[vdW-DF-cx] tetragonal Ba2SrZr3O9 (No. 99), cell parameters taken from Ba2SrTi3O9: directional harmonic mean hole mass ⟨1/m_h*⟩⁻¹ = 1.450 m₀
[r2SCAN] tetragonal K2PdCl4 (No. 123), (100) biaxial strain, ε = +1.2%: E_strained − E_unstrained = 0.497 meV atom⁻¹, mean biaxial stress (tension positive) = 0.387 GPa
[PET-MAD-S 1.6 (machine-learned potential)] Pb2GeSn (Pmm2): compression modulus = 41 GPa
[PET-OMat-S (machine-learned potential)] orthorhombic TiPtSi2 (No. 47) (remark: doubtful: it relaxed to a cell whose proportions differ from the given one's by over 8%): modulus of rigidity (Hill average) = 25.76 GPa, modulus of elasticity (Hill average) = 73.13 GPa, Poisson's ratio (Voigt–Reuss–Hill average) = 0.419, longitudinal sound velocity v_l (polycrystalline) = 4.628 km s⁻¹, speed of sound (shear waves, polycrystal) = 1.725 km s⁻¹, Debye temperature from elastic constants = 239.9 K
[LDA] Sr2MgWO6 (I4/m), -1% uniaxial strain along [001]: electron band mass = 1.09 m₀
[PBEsol] hexagonal In2AlN3 (No. 186): formation energy per atom = -0.6 eV atom⁻¹
[EAM (force field)] hexagonal Ag (No. 191): average volume per atom = 18 Å^3/atom [lab value: Ag (Fm-3m): volume 17.05 Å³/atom (293 K, diffraction)]
[LDA] orthorhombic GeZrO4 (No. 59): average volume per atom = 10 Å^3/atom [lab value: GeZrO4 (I41/a): volume 10.41 Å³/atom (diffraction)]
[r2SCAN] tetragonal Co2ZrSi2 (No. 139): density of states within about 0.2 eV of the Fermi energy = 0.426 states/eV per atom
[GW (G0W0@PBE)] rhombohedral Bi2S3 (No. 166), (0001) biaxial strain, ε = -1.5%: calculated band gap E_g = 1.2 eV [lab value: unstrained Bi2S3 (orthorhombic, Pnma): band gap 1.3 eV]
[PBEsol] monoclinic HfZrV4N6 (No. 12): formation energy per atom = -1.4 eV atom⁻¹
[PBEsol] monoclinic YNbO4 (No. 4), [001] axis strained uniaxially by +2.25%: maximum first-shell bond length around niobium = 2.188 Å, strain averaged over the two transverse directions = -0.458 %
[PET-OMAD-S (machine-learned potential)] hexagonal LuLaRu6Si4 (No. 191), (0001) biaxial strain, ε = -1%: average volume per atom = 16 Å^3/atom
[PBE+D3(BJ)] hexagonal WS2 (No. 194), (0001) biaxial strain, ε = -1.5%: lattice constant a = 3.106 Å, length of lattice vector c = 12.19 Å, mass density = 8.084 g/cc, mean nearest-neighbour (NN) spacing = 2.398 Å, shortest W–neighbor distance in the first coordination shell = 2.398 Å, maximum first-shell bond length around tungsten = 2.398 Å [lab value: unstrained WS2 (2H, P63/mmc): a = 3.153, c = 12.323 Å (X-ray diffraction); unstrained WS2 (C7, P63/mmc): density 7.5 g/cm³]
[SevenNet-l3i5 (machine-learned potential)] layered perovskite Sr2RuO4 (I4/mmm): formation energy per atom = -2.1 eV atom⁻¹
[LDA] InAl2Sb3 (P3m1), at 3 GPa: directional harmonic mean hole mass ⟨1/m_h*⟩⁻¹ = 0.133 m₀
[PBEsol] monoclinic Al6Sb5As (No. 6): directional harmonic mean hole mass ⟨1/m_h*⟩⁻¹ = 0.179 m₀
[LDA] orthorhombic TiNiSi4 (No. 38), at 8 GPa: average volume per atom = 12 Å^3/atom
[PBEsol] orthorhombic InHgO (No. 47), at 15 GPa: mass density = 11.20 g/cc, mean nearest-neighbour (NN) spacing = 2.282 Å, mean Hg-site bond distance (CN = 2) = 2.333 Å
[MACE-MPA-0 (machine-learned potential)] In6PAs2Sb3 (Cm), +0.5% biaxial strain in the (100) plane: average volume per atom = 27 Å^3/atom
[r2SCAN+rVV10] hexagonal Ga2ScN3 (No. 186), [11-20] axis strained uniaxially by +2.4%: calculated lowest direct band-gap energy E_dir = 2.290 eV
[HSE06] monoclinic PdPt3S3Te (No. 6): calculated lowest direct band-gap energy E_dir = 0.930 eV
[MS2] tetragonal NaAuF4 (No. 140) (remark: doubtful: it includes the strain energy of another functional's geometry): formation energy per atom = -1.7 eV atom⁻¹
[PBEsol] tetragonal Sr2HfSnO6 (No. 123), at 4 GPa: relative change in volume ΔV/V_0 = -2.252 %